DFT results

InB$_{3}$Sb$_{2}$As$_{2}$ in Amm2 | SevenNet-0 (machine-learned potential) | volume 19.0 Å³ per atom
TaBiO$_{4}$ in C2/c | PBEsol | volume 13.0 Å³ per atom; vs lab value: TaBiO4 (Pnna): volume 13.72 Å³/atom (diffraction)